EuLi2GeS4 (space group #121) by vdW-DF3-opt2 → spin moment of Eu 6.78 μB
rock-salt europium monotelluride by BLYP → volume 38 Å³ per atom [observed: volume = 35.68 Å³/atom (diffraction)]
InCsCl3 (space group #87) by GGA-PBEsol → lattice constant a 16.859 Å
calcium wolframate (CaWO4) (space group #88), on the r2SCAN structure by G₀W₀@r2SCAN → calculated band gap 6.7 eV
alpha-niobium hemicarbide (space group #62) by vdW-DF3-opt2 → lattice constant a 10.929 Å, lattice constant b 3.085 Å, lattice constant c 4.962 Å
wurtzite cadmium monosulfide by r²SCAN → calculated least direct gap 1.60 eV [observed: band gap = 2.42 eV (hexagonal)]
CdCl2-type iron dichloride by optB88-vdW → energy of formation -0.9 eV per atom [observed: formation enthalpy = -342 kJ/mol (298 K)]
chalcopyrite CGSe (space group #122) by GGA-PBEsol → volume 22 Å³ per atom [observed: volume = 21.76 Å³/atom (293 K, diffraction)]
skutterudite Os4LaSb12 by PBE0 → volume 24 Å³ per atom
sursassite Mn2Al3Si3O14H3 by LDA → isotropic shear modulus 84.6 GPa, isotropic Young's modulus 215 GPa, isotropic Poisson's ratio 0.270, elastic constant C11 244 GPa, elastic constant C12 104 GPa, elastic constant C13 94.3 GPa
lead hafnium oxide (PbHfO3) (space group #55) by HSE → calculated least direct gap 3.91 eV [observed: band gap = 3.4 eV (perovskite, optical measurement)]
C14 Mn2Sc by SCAN → volume 16 Å³ per atom
V4Ag11KO16 (space group #61) by GGA-PBEsol → lattice constant a 10.301 Å, lattice constant b 16.491 Å, lattice constant c 10.496 Å
ZrGeTe4 (space group Cmc21) by r2SCAN0 → calculated least direct gap 1.71 eV
Sn3Lu5 (space group #193) by MACE-MPA-0 (a learned potential that was trained on PBE), at its own relaxed structure and not DFT's → volume 27 Å³ per atom
TmPt3 (space group Pm-3m) by optB88-vdW → lattice constant a 4.092 Å [observed: a = 4.04 Å (diffraction)]